Calculated properties

* Tl3CdSb [P21/m]: DFT-PBEsol E_form 0.1 eV per atom
* Lu₂O₃ [R3̄c]: MACE-MPA-0 (machine-learned potential) E_form -3.8 eV per atom [expt.: Lu2O3 (Ia-3): formation enthalpy -1878.2 kJ/mol (298.15 K)]
* Mn2Fe2Ni3 [R3m]: optPBE-vdW (remark: doubtful: it includes the strain energy of another functional's geometry) E_form 0.1 eV per atom
* Al₂Co₄Si₃Ge [Cm]: DFT-PBEsol E_form -0.6 eV per atom
* SnGe₂C₄Si [I4̄]: DFT-r2SCAN E_form 0.3 eV per atom
* Mg₅CaSe₆ [C2/m]: DFT (LDA) (remark: doubtful: it includes the strain energy of another functional's geometry) E_form -1.5 eV per atom
* ScY₅P₂As₃Sb [Cm]: DFT-r2SCAN E_form -1.7 eV per atom
* ordered Ta₀.₇₅Nb₀.₂₅C [Pm3̄m]: DFT-PBEsol E_form -0.7 eV per atom
* Al₄CoTi [Amm2]: DFT-HSE06 (remark: doubtful: it includes the strain energy of another functional's geometry) E_form -0.3 eV per atom
* NaSe [P6₃/mmc]: DFT-r2SCAN E_form -1.0 eV per atom [expt.: formation enthalpy -193.9 kJ/mol (reaction calorimetry in liquid ammonia)]
* Cu₃Pt₆W₂Mo [Cmmm]: DFT-r2SCAN E_form -0.3 eV per atom
* IrFeLaSi₂ [I4̄m2]: BLYP (remark: doubtful: it includes the strain energy of another functional's geometry) E_form -0.7 eV per atom
* Nb₃Ti₂N₅ [I4/mmm]: DFT-r2SCAN E_form -1.5 eV per atom
* Zr2TiNi4Si4 [Imm2]: BEEF-vdW (remark: doubtful: it includes the strain energy of another functional's geometry) E_form -0.8 eV per atom
* ordered Sn₀.₅Ge₀.₅ [P2₁]: PET-OMat-S (machine-learned potential) E_form 0.1 eV per atom
* AlZr₅ [P6̄2m]: DFT-r2SCAN E_form -0.2 eV per atom